DFT results

3R-MoSSe (R3m, #160), nanosheet, 2 layers thick by HSE06 => calculated E_gap 1.21 eV [experiment: MoSSe (P3m1): optical gap 1.78 eV (film, 1 layer, 0 K, photoluminescence of the neutral exciton)]
PbS2Sn(10-10) (R-3m, #166), film 4.8 angstroms in thickness by PBE => ionization potential (IP) 4.76 eV
CuGaO2 (R3m, #160), nanosheet, 1-layer by rev-vdW-DF2 (remark: doubtful) => cleavage energy Ecl 0.31 J m⁻²
HfSSe (P21/m, #11), nanosheet, 1-layer by HSE06@PBE => electron affinity (EA) 4.62 eV
Mo3ReS7Te (P3m1) by r2SCAN+rVV10+SOC => average DOS within approximately ±0.4 eV of the Fermi level 0.177 states/eV per atom
GaGeTe (R-3m, #166), nanosheet, 1-layer by r2SCAN+D3(BJ) => electron affinity (EA) 4.02 eV
CsCl-type MgPd (Pm-3m), (110) surface, 11.3 Å film by MACE-MPA-0 (machine-learned potential) => γ_surf 1.07 J m⁻²
GeSi2C2Sn (P3m1), Bi substituting for Sn (site 2 of 2), 25% Bi by r²SCAN (remark: doubtful) => change in cell volume per atom 4.608 %
AlSb(110) (F-43m, #216), film 17.6 angstroms in thickness by PBE => mean nearest-neighbor separation 2.688 Å, slab thickness between the outermost nuclei 15.96 Å, shortest interatomic distance 2.666 Å
double perovskite Ba2NbO6Sc, substitutional Ti impurity at the Nb site (TiNb), dopant: Ti, 25% by PBEsol => a 8.171 Å, average bond length at the dopant site (6 nearest neighbors) 1.981 Å, change in cell volume per atom -0.584 %
Al5In (C2/m, #12) by MACE-MPA-0 (machine-learned potential) => E_f 0.11 eV atom⁻¹
cubic Ba2O6TaY(110), film 6.0 angstroms in thickness by PBEsol => ionization potential (IP) 5.05 eV
Ge2NbSi2TaTi2 (Pmm2, #25) by PW91 => average DOS within approximately ±0.4 eV of the Fermi level 0.507 states/eV per atom
CdPbS2(100) (Pmn21, #31), film 7.7 angstroms in thickness by HSE06 => ionization potential (IP) 5.69 eV
2H beta-GaSe by PBE+D3(BJ) => a 3.770 Å, unit-cell parameter c 15.96 Å [experiment: a = 3.759, c = 16.04 Å (β)]
MnFeGa2F10 (C2/m) by PBE => average distance from Ga to its 6 nearest neighbors 1.909 Å
LiPt7 (Fm-3m), Ni substituting for Pt (next to 2 Li and 10 Pt), 1 in 28 by LDA => average DOS within approximately ±0.4 eV of the Fermi level 1.056 states/eV per atom
HfNb2CN2 (Immm), (001) surface, 4.7 Å film by PBEsol => γ_surf 2.56 J m⁻²
FeNi3 (I4/mmm, #139) by SevenNet-0 (machine-learned potential) => atomic volume 11.0 Å3/atom [experiment: FeNi3 (Pm-3m): volume 11.14 Å³/atom (diffraction)]
NbSe2 (P63/mmc, #194), nanosheet, 4 layers thick by LDA => average DOS within approximately ±0.2 eV of the Fermi level 0.876 states/eV per atom
GeNiPd (Pmn21, #31), neutral Ge antisite on the Pd site (GePd) (site 1 of 2), 24-atom supercell, referenced to the pure elements by LDA (remark: doubtful: it includes the strain energy of another functional's geometry) => formation energy 1.67 eV
HfSi2Ti(010) (Pmc21, #26), film 15.3 angstroms in thickness by vdW-DF-cx (remark: doubtful: it includes the strain energy of another functional's geometry) => γ_surf 2.79 J m⁻²
AlGa2InP4(010) (Cm, #8), film 5.9 angstroms in thickness by PBE+D3(BJ) => calculated E_gap 1.18 eV
AlAs, (110)-oriented film, thickness ~14 Å, P replacing the outermost As atoms by PBE+D3(BJ) => ionization potential (IP) 5.35 eV